Within PET-MAD-S 1.6+D3(BJ) (machine-learned potential), GeSiO4 in P21/c, #14 (ε_[001] = +2.25%, uniaxial) is found to have a V/N of 9 Å3/atom.

Within DFT (r2SCAN), Hg2PBr in R-3m is found to have a mean density of states in a window of roughly ±0.2 eV centred on EF of 0.293 states/eV per atom and a Fermi velocity averaged over the Fermi surface of 6.611 10⁵ m/s.

Zr2TaNb2N5 in R3m (-1.5% biaxial strain in the (0001) plane) was studied in DFT (PBEsol), where its mean density of states in a window of roughly ±0.2 eV centred on EF equals 0.415 states/eV per atom, its energy relative to the unstrained structure equals 6.774 meV/atom and its mean in-plane stress σ∥ (positive = tensile) equals -6.159 GPa.

Within GFN1-xTB (tight binding), SnGe in Pmma is found to have an elastic-constant Debye temperature TD of 212.3 K.

MoVC2 in Pmma, #51 was studied in PET-MAD-S 1.6 (machine-learned potential), where its compression modulus equals 262 GPa.

Within DFT (PBEsol), NaLi7O4 in Cm, #8 is found to have a minimum first-shell distance around O of 1.872 angstrom and a maximum first-shell O–neighbour separation r_max of 2.265 angstrom.

Within optB88-vdW, orthorhombic magnesium germanium nitride ((100) in-plane biaxial strain of +2%) is found to have an energy relative to the unstrained structure of 8.352 meV/atom and a mean in-plane stress σ∥ (positive = tensile) of 5.502 GPa.

Within HSE06@PBE, C2Si in P3m1, #156 ((0001) in-plane biaxial strain of -2.4%) is found to have a computed minimum direct band gap of 4.031 eV.

Within DFT (PBEsol), CsCdI2Br in Pmmm, #47 is found to have a computed minimum direct band gap of 1.358 eV.

Within PET-OMat-S (machine-learned potential), purple plague (AuAl2) in Fm-3m, #225 (pressurized to 4 GPa) is found to have a V/N of 18 Å3/atom. Experimentally, AuAl2 (Fm-3m) at ambient pressure has a volume of 18.00 Å³/atom (diffraction).

NbTaN2 in P-6m2, #187 was studied in DFT (PBEsol), where its mean density of states in a window of roughly ±0.2 eV centred on EF equals 0.186 states/eV per atom and its Fermi velocity averaged over the Fermi surface equals 4.727 10⁵ m/s.

Ru2Pd2GeSi3 in Pm was studied in DFT (PBE), where its ΔHf equals -0.5 eV atom⁻¹.

Within DFT (PBE), a two-dimensional crystal of TiSe2 (titanium diselenide) is found to have a mean density of states in a window of roughly ±0.2 eV centred on EF of 0.273 states/eV per atom and a mean 2D Young's modulus of 57.64 N/m.

Within HSE06@PBE, AgBiO2 in Pmc21, #26 is found to have a computed minimum direct band gap of 1.686 eV.

Within DFT (r2SCAN), MnNi2O3 in Immm, #71 is found to have a largest local magnetic moment (spin contribution) of 4.420 Bohr magnetons.

Al3P2As in P3m1, #156 was studied in PET-OMAD-S (machine-learned potential), where its lowest optical phonon frequency at Γ (imaginary shown as negative) equals 72.20 cm-1.

Within DFT (r2SCAN), MnFeNi6 in P4/mmm is found to have a mean density of states in a window of roughly ±0.2 eV centred on EF of 0.459 states/eV per atom, a DOS spin polarization near EF of -39.54 % and a largest local magnetic moment (spin contribution) of 3.672 Bohr magnetons.

Within MACE-MPA-0 (machine-learned potential), Bi2RuFeO6 in R3 is found to have a lowest optical phonon frequency at Γ (imaginary shown as negative) of 75.32 cm-1.

Within DFT (PBE), Pr2TiAlO6 in R-3, #148 is found to have a V/N of 12 Å3/atom.

Rb2MnF4 in I4/mmm (+0.75% biaxial strain in the (001) plane) was studied in DFT (LDA), where its computed band gap equals 1.9 eV.

HfZr2TiO8 in P-4m2, #115 was studied in DFT (PBE), where its computed band gap equals 2.3 eV.

Within DFT (PBEsol), GaLuO3 in R-3, #148 (remark: without LO-TO splitting) is found to have a highest phonon wavenumber at q = 0 (without LO–TO splitting) of 643 cm-1.

Within SevenNet-l3i5 (machine-learned potential), Ga3NPAs in P3m1, #156 is found to have a compression modulus of 76 GPa.

Within DFT (PBEsol), IrCu2Al3 in Cmmm (+3.6% biaxial strain in the (001) plane) is found to have a mean density of states in a window of roughly ±0.2 eV centred on EF of 0.288 states/eV per atom, an energy relative to the unstrained structure of 17.76 meV/atom and a mean in-plane stress σ∥ (positive = tensile) of 6.354 GPa.

Mg2SiO4 (magnesium orthosilicate) in Pbam, #55 was studied in SevenNet-0+D3(BJ) (machine-learned potential), where its V/N equals 9 Å3/atom. Experiment gives Mg2SiO4 (Pnma) a volume of 10.37 Å³/atom (diffraction).

Hf3Zr2N5 in R-3m was studied in PET-OMat-S (machine-learned potential), where its VRH shear modulus G equals 133.1 GPa, its Young's modulus (Voigt–Reuss–Hill average) equals 338.2 GPa, its νH equals 0.271, its longitudinal sound velocity vl (polycrystalline) equals 6.190 km/s, its transverse sound velocity vt of the polycrystalline aggregate equals 3.471 km/s and its elastic-constant Debye temperature TD equals 504.5 K.

Within DFT (LDA), Cd4Hg2SeSTe4 in C2, #5 (remark: doubtful: it includes the strain energy of another functional's geometry) is found to have a ΔHf of -0.3 eV atom⁻¹.

Within mBJ, MgGeO3 (magnesium metagermanate) in Cm, #8 is found to have a computed band gap of 1.4 eV. When MgGeO3 (Pbca) is measured, the optical gap is 5.68 eV (polycrystal, 295 K, diffuse reflectance).

A two-dimensional crystal of H4MgCdO4 (isotropic in-plane strain of +2%) was studied in DFT (r2SCAN) (remark: doubtful), where its mh* (harmonic average over directions) equals 1.193 m_0.

Within DFT (PBEsol), Al3Ta3N8 in Pm, #6 ((001) in-plane biaxial strain of +1.5%) is found to have a lattice parameter a of 8.012 angstrom, a unit-cell edge length b of 3.353 angstrom, a unit-cell edge length c of 7.891 angstrom, a density of 6.476 g/cm3, a nearest-neighbor distance averaged over all atoms of 1.904 angstrom and a minimum first-shell distance around N of 1.847 angstrom.

Within DFT (PBEsol), Ni4In5Ga3 in P-43m (remark: doubtful) is found to have a mean density of states in a window of roughly ±0.4 eV centred on EF of 0.396 states/eV per atom.

Within DFT (PBEsol), Co3PdSi4 in R3, #146 ((10-10) in-plane biaxial strain of -2%) is found to have a unit-cell edge length c of 7.717 angstrom, a density of 7.377 g/cm3, a nearest-neighbor distance averaged over all atoms of 2.313 angstrom, a minimum first-shell distance around Si of 2.293 angstrom, a maximum first-shell Si–neighbour separation r_max of 2.915 angstrom and a lattice strain perpendicular to the (10-10) planes of 1.976 %.